DFT results

According to PBEsol+U, MnCu$_{2}$SiS$_{4}$ [No. 121] has a largest single-site spin moment (m$_{max}$) of 4.509 Bohr magnetons. In experiments on MnCu2SiS4 (Pmn21), the ordered moment is 4.1 μB (for Mn, give or take 0.1, at 2 K, by neutron diffraction, on a powder).
According to rVV10, a sheet of TaGaOCl4 [C2] (1 layer) has a computed band gap of 2.1 eV.
According to PET-OMat-S (machine-learned potential), the (10$\bar{1}$0) surface plane of BiKTe$_{2}$ [No. 166] (5.2 Å film) has a surface formation energy of 0.4 J/m2.
At the hybrid DFT (HSE06) level, a neutral O vacancy (site 2 of 4) in Al2V2O7 [C2/c] (44-atom cell) shows a computed max. energy gap near E$_{F}$ of 1.375 eV, a computed E$_{LUMO}$ − E$_{HOMO}$ of 1.375 eV, a net spin magnetization integrated over the cell of 10 Bohr magnetons and a largest single-site spin moment (m$_{max}$) of 1.421 Bohr magnetons.
According to DFT (r2SCAN), S substituting for P in RuAsP [P2/m] (25% S) has a lattice constant a of 5.245 angstrom, a unit-cell edge length b of 3.020 angstrom, a lattice constant c of 6.035 angstrom, an average distance from the dopant site to its 4 nearest neighbors of 2.448 angstrom and a relative change in volume per atom of 1.270 %.
According to DFT-PBEsol, the (100) surface plane of RuTi$_{2}$Si$_{2}$ [No. 127] (9.2 Å film) has a surface formation energy of 2.5 J/m2.
According to vdW-DF-cx, a nanosheet of Ge$_{2}$PtS$_{2}$Te$_{2}$ [No. 12] (3 layers) has an ionization energy of 5.6 eV.
According to SCAN+rVV10, the (010) surface plane of SnAg$_{2}$RaS$_{4}$ [No. 23] (14.5 Å film) has an ionization energy of 5.6 eV.
According to hybrid DFT (HSE06), the (110) surface plane of Al$_{2}$Sr$_{3}$Ge$_{4}$ [No. 12] (15.8 Å film) (remark: doubtful: the differences between the cells may be largely numerical noise or rounding) has an E$_{vac}$ − E$_{F}$ of 3.0 eV.
According to r2SCAN-L, the (11$\bar{2}$0) surface plane of Na$_{5}$HCl$_{4}$ [No. 166] (7.8 Å film) has an ionization energy of 5.0 eV.
According to HISS, SrSbS$_{2}$I [No. 11] has a computed direct band gap of 3.251 eV.
According to PET-OMat-S (machine-learned potential), a neutral cobalt antisite on the palladium site in PdCo$_{3}$Ti$_{4}$ [No. 166] (32-atom cell, from the pure elements) has an E$_{f}$ of -0.1 eV.
At the HISS level, the (101) surface plane of Sr$_{6}$Sb$_{3}$O$_{2}$ [No. 139] (9.7 Å film) (remark: doubtful: it includes the strain energy of another functional's geometry) shows a surface formation energy of 0.6 J/m2.
According to DFT (r2SCAN), a tin atom occupying a vanadium lattice site in trirutile V$_{2}$WO$_{6}$ (1 in 8) has a DOS near E$_{F}$ (about ±0.4 eV) of 0.286 states/eV per atom, a spin polarization P close to the Fermi level of 96.51 %, a net spin magnetization integrated over the cell of 15 Bohr magnetons and a largest single-site spin moment (m$_{max}$) of 1.669 Bohr magnetons.
According to PBEsol+SOC, a neutral hafnium vacancy in HfLi$_{2}$TeO$_{6}$ [No. 146] (70-atom cell) has a net spin magnetization integrated over the cell of 3.998 Bohr magnetons, a largest single-site spin moment (m$_{max}$) of 0.557 Bohr magnetons and a magnitude of the largest atomic orbital magnetic moment of 0.008 Bohr magnetons.
At the DFT-PBEsol level, a tin atom occupying a germanium lattice site in CuGePS [No. 160] (1 in 13) shows a DOS near E$_{F}$ (about ±0.4 eV) of 0.126 states/eV per atom.
At the DFT-PBEsol level, the (11-20) surface of KRhSe2 [R3m] (9.6 Å film) shows an ionization energy of 3.6 eV.
According to DFT (r2SCAN), GaKH$_{2}$ [No. 63] has a cell volume per atom of 18 A^3/atom.
According to HSE06+D3(BJ), a nanosheet of Nb$_{2}$CSe$_{2}$ [No. 166] (2 layers) has a DOS near E$_{F}$ (about ±0.2 eV) of 0.192 states/eV per atom.
According to DFT (LDA), MgRb$_{2}$HF$_{3}$ [No. 71] has a m$_{e}$* of 0.70 m0.
At the hybrid DFT (HSE06) level, the (001) surface of rock-salt InSe [Fm-3m] (14.5 Å film) shows a DOS near E$_{F}$ (about ±0.2 eV) of 0.374 states/eV per atom.
According to DFT-PBEsol, the (101) surface plane of Ti$_{6}$CBi$_{2}$ [No. 139] (19.4 Å film) (remark: doubtful: the average over energy may be far from the value at the Fermi level itself, and can even change the other way) has a DOS near E$_{F}$ (about ±0.2 eV) of 1.075 states/eV per atom.
According to hybrid DFT (HSE06), the (100) surface of TiVC [I-4m2] (6.2 Å film) (remark: doubtful: it includes the strain energy of another functional's geometry) has a surface formation energy of 2.2 J/m2.
At the r2SCAN+D3(BJ) level, Ga$_{5}$InTe$_{4}$S$_{2}$ [No. 8] shows a lattice constant a of 17.37 angstrom, a unit-cell edge length b of 3.973 angstrom, a lattice constant c of 10.41 angstrom, a calculated density of 5.029 g cm⁻³, a ⟨d$_{NN}$⟩ of 2.484 angstrom and a cell angle beta (conventional cell) of 107.3 deg.
At the DFT-PBEsol level, the (101) surface of La5Cu4Zn [P4/mmm] (10.6 Å film) shows a DOS near E$_{F}$ (about ±0.2 eV) of 0.975 states/eV per atom.
According to hybrid DFT (HSE06), the (010) surface plane of ordered Sn$_{0.5}$Ge$_{0.25}$Si$_{0.25}$O$_{2}$ [No. 44] (9.7 Å film) has a computed band gap of 2.8 eV.
According to DFT (r2SCAN), a neutral interstitial oxygen atom in Ir$_{2}$Ba [No. 212] (24-atom cell) has a DOS near E$_{F}$ (about ±0.4 eV) of 0.562 states/eV per atom.
According to SCAN+rVV10, Ti substituting for In (site 8 of 8) in In8PAs6Sb [Cm] (1 in 16) has a computed E$_{LUMO}$ − E$_{HOMO}$ of 0.000 eV.
According to PET-OMat-S (machine-learned potential), the (0001) surface plane of hcp Co [No. 194] (13.9 Å film) has a surface formation energy of 2.1 J/m2. Experimentally, Co (β (HCP), P63/mmc) has a mean surface energy of 2.1 J/m².
According to DFT (r2SCAN), the (001) surface plane of Hf$_{2}$Y$_{2}$N$_{3}$ [No. 12] (16.4 Å film) has an E$_{vac}$ − E$_{F}$ of 3.7 eV.
At the hybrid DFT (HSE06) level, Cu$_{4}$Pt$_{3}$Fe [No. 2] shows a computed band gap of 0.0 eV.
According to DFT-PBEsol, an iron atom occupying a tin lattice site in SnS$_{2}$ [No. 141] (1 in 8) has a net spin magnetization integrated over the cell of 2 Bohr magnetons and a largest single-site spin moment (m$_{max}$) of 1.686 Bohr magnetons.